Formula & Symmetry & Case & Method & Remark & Result & lab value \\
\hline
cubic TiMnRhSn & F$\bar{4}$3m & - & HSEsol & - & atomic volume 14.2 Å^3/atom & - \\
tetragonal BaTi$_2$P$_2$ & I4/mmm & - & DFT-r2SCAN & - & c-axis resistivity–mean free path product 18.04 10⁻¹⁶ Ω m² & - \\
tetragonal LaTi$_2$NiPd & I4mm & - & MS-B86bl & - & DOS near E$_F$ (about ±0.2 eV) 0.901 states/eV per atom & - \\
orthorhombic AgRhGeS$_4$ & Imma & - & PET-OMAD-S (machine-learned potential) & - & K$_0$ 93 GPa & - \\
tetragonal Hf$_3$TaIn$_8$ & I4/mmm & - & DFT-PBEsol & - & K$_0$ 87 GPa & - \\
NiAs-type IrSn & - & +1% biaxial strain in the (11-20) plane & DFT-HSE06 & - & atomic volume 19.3 Å^3/atom & unstrained IrSn (P63/mmc): volume = 19.05 Å³/atom (diffraction) \\
trigonal BaLaZn$_2$Si$_2$ & P$\bar{3}$m1 & -2% biaxial strain in the (0001) plane & DFT-r2SCAN & - & DOS near E$_F$ (about ±0.2 eV) 0.537 states/eV per atom; total energy per atom referenced to zero strain 9.679 meV atom⁻¹; ⟨σ$_∥$⟩ (tension positive) -3.286 GPa & - \\
tetragonal ordered RhZn$_{0.5}$Mg$_{0.5}$ & P4/mmm & - & DFT-PBEsol & - & E$_{form}$ -0.38 eV atom⁻¹ & - \\
trigonal HfTaNbC$_3$ & P3m1 & +1.2% biaxial strain in the (11-20) plane & HSEsol+SOC & - & DOS near E$_F$ (about ±0.2 eV) 0.226 states/eV per atom & - \\
cubic CaIn$_3$Pd$_4$ & Im$\bar{3}$m & - & mBEEF & - & atomic volume 18.2 Å^3/atom & - \\
tetragonal La$_2$NbAsO$_8$ & I$\bar{4}$m2 & +1% biaxial strain in the (100) plane & DFT-PBEsol & - & total energy per atom referenced to zero strain 2.546 meV atom⁻¹; ⟨σ$_∥$⟩ (tension positive) 2.566 GPa & - \\
orthorhombic MoNi & Pmma & - & DFT (LDA) & - & DOS near E$_F$ (about ±0.2 eV) 0.869 states/eV per atom & - \\
Hf6NiGe2 & P-62m & -0.5% uniaxial strain along [0001] & PET-OMAD-S (machine-learned potential) & - & lowest ω$_{opt}$(Γ) (< 0 if imaginary) 92.53 cm^-1 & - \\
rhombohedral MgSn$_2$WO$_6$ & R3 & - & DFT-r2SCAN & doubtful & lowest ω$_{opt}$(Γ) (< 0 if imaginary) 42.52 cm^-1 & - \\
trigonal MgTlBiCl$_6$ & P312 & -2.4% biaxial strain in the (11-20) plane & r2SCAN+rVV10+SOC & - & total energy per atom referenced to zero strain 1.807 meV atom⁻¹; ⟨σ$_∥$⟩ (tension positive) -0.395 GPa & - \\
tetragonal MgTi$_2$Rh$_3$ & P4/mmm & - & HISS & - & lowest ω$_{opt}$(Γ) (< 0 if imaginary) 103.5 cm^-1 & - \\
trigonal CaLa$_2$Se$_3$ & P$\bar{3}$m1 & - & DFT-HSE06 & - & c$_{33}$ 94.93 GPa; c$_{44}$ 49.94 GPa; ν (Hill average) 0.269; polycrystalline longitudinal elastic wave velocity v$_l$ 4.424 km/s; transverse sound velocity v$_t$ of the polycrystalline aggregate 2.489 km/s; Debye temperature derived from elastic moduli 272.8 K & - \\
AuZn2Ge & P63/mmc & - & DFT-HSE06 & - & E$_{form}$ 0.12 eV atom⁻¹ & - \\
monoclinic ordered SiS$_{0.5}$Te$_{0.5}$Se & Cm & - & r2SCAN+D3(BJ) & - & cell length a 11.56 Å; b 5.859 Å; cell length c 6.012 Å; ρ 3.501 g cm⁻³; average distance from each atom to its closest neighbor 2.251 Å; lattice parameter β (conventional cell) 119.4 deg & - \\
Hf4TiS6Se4 & P3m1 & +1% uniaxial strain along [1-100] & r2SCAN+D3(BJ) & - & total energy per atom referenced to zero strain 0.934 meV atom⁻¹; uniaxial stress (+ tensile, − compressive) 1.306 GPa & - \\
trigonal ZnAsSe & P$\bar{3}$m1 & - & DFT-PBEsol & - & c$_{11}$ 82.71 GPa; c$_{12}$ 41.20 GPa; c$_{13}$ 9.60 GPa; c$_{33}$ 21.43 GPa; c$_{44}$ -3.20 GPa & - \\
Pt5InGa & P4/mmm & - & WC & - & DOS near E$_F$ (about ±0.2 eV) 0.708 states/eV per atom & - \\
orthorhombic InAl$_5$P$_6$ & C222 & - & GFN1-xTB (tight binding) & - & Debye temperature derived from elastic moduli 414.9 K & - \\
rhombohedral ordered InSe$_{0.75}$S$_{0.25}$ & R3m & at 1.5 GPa & r2SCAN+D3(BJ) & - & atomic volume 27.4 Å^3/atom & - \\
rhombohedral PdSnF$_6$ & R$\bar{3}$ & -0.75% biaxial strain in the (0001) plane & PET-MAD-S 1.6 (machine-learned potential) & - & lowest ω$_{opt}$(Γ) (< 0 if imaginary) -75.48 cm^-1 & - \\
orthorhombic PbSnSSe & Pmm2 & - & DFT-r2SCAN & - & atomic volume 27.8 Å^3/atom & - \\
monoclinic Ca$_2$Mg$_2$PAsI$_2$ & P2/m & - & DFT-r2SCAN & - & E$_{form}$ -1.33 eV atom⁻¹ & - \\
rhombohedral MgSnS$_2$ & R$\bar{3}$m & at 2 GPa & DFT-PBEsol & without LO-TO splitting & ω$_{max}$(Γ) 339 cm^-1 & - \\
cubic RbSrMg$_4$ & F$\bar{4}$3m & - & DFT-HSE06 & doubtful: it includes the strain energy of another functional's geometry & E$_{form}$ 0.09 eV atom⁻¹ & - \\
tetragonal Sc$_2$SbO$_2$ & I4/mmm & - & DFT-PBEsol & - & atomic volume 16.1 Å^3/atom & - \\
LaOsSi3 & I4mm & - & DFT-HSE06 & without LO-TO splitting & ω$_{max}$(Γ) 405 cm^-1 & - \\
cubic Ag$_2$RuBr$_6$ & Fm$\bar{3}$m & - & OFR2 & not the ground state & DOS near E$_F$ (about ±0.2 eV) 0.425 states/eV per atom; spin polarisation of the electronic states near the Fermi level -87.02 %; highest spin magnetic moment among all atomic sites 1.289 Bohr magnetons & - \\